Formula	Space group	System	Method	Remark	Volume per atom [Å³/atom]	measured
aluminum niobate	No. 13	-	vdW-DF2	-	10.7	-
F6InTa	No. 225	-	r²SCAN	-	25.7	-
tetragonal PdO	P42/mmc	+3% uniaxial strain along [001]	OFR2	-	12.4	unstrained PdO (P42/mmc): volume = 12.23 Å³/atom (diffraction)
LiSc2TaO6	R3	-	WC	-	11.4	-
Sn2PtSSe5	P3m1	at 6 GPa	optB88-vdW	-	22.1	-
Mo4AlC2As	P-6m2	-	r²SCAN	-	13.4	-
BrIK	No. 12	-	BLYP	doubtful	52.1	-
H2LiNaSe2	No. 1	-	GGA-PBEsol	-	20.3	-
CrB-type vanadium monoboride	No. 63	(100) biaxial strain, ε = +1.2%	HSE	-	9.0	unstrained VB (Cmcm): volume = 9.43 Å³/atom (diffraction)
AlCNb2	No. 160	-	r²SCAN	-	14.5	-
AsAu2Cs3KP	No. 6	(001) biaxial strain, ε = +1%	PET-OMat-S (machine-learned potential)	-	36.5	-
In4NSb3	No. 25	-	vdW-DF-cx	-	29.5	-
kesterite Cu2GeTe4Zn	-	(110) biaxial strain, ε = +1%	BEEF-vdW	-	29.2	-
Al2Au4ScTi	No. 123	-	vdW-DF3-opt2	-	17.0	-
Mg2SSe2Zn	No. 156	-	PET-MAD-S 1.6 (machine-learned potential)	-	24.0	-
InSbSe3	No. 11	-	GGA-PBEsol	-	26.7	-
K2PtS2	No. 71	-	LAK	-	24.5	volume = 23.82 Å³/atom (diffraction)
Nb3Te4	No. 176	-	PET-MAD-S 1.6 (machine-learned potential)	-	26.5	volume = 25.69 Å³/atom (diffraction)
Mg3Zr	No. 123	-	GGA-PBEsol	-	21.8	-
beryllium selenate	No. 82	-	GGA-PBEsol	-	13.1	-
BrF2Na	No. 194	-	GGA-PBEsol	-	18.3	-
Nb5Ag	Cmmm	+1.5% uniaxial strain along [100]	r²SCAN	-	17.9	-
Mo2NbSi4Ti	No. 6	-	PET-MAD-S 1.6 (machine-learned potential)	doubtful: it relaxed to a cell whose proportions differ from the given one's by over 8%	14.5	-
Mg2S2Se3TeZn4	No. 5	-	GGA-PBEsol	-	23.3	-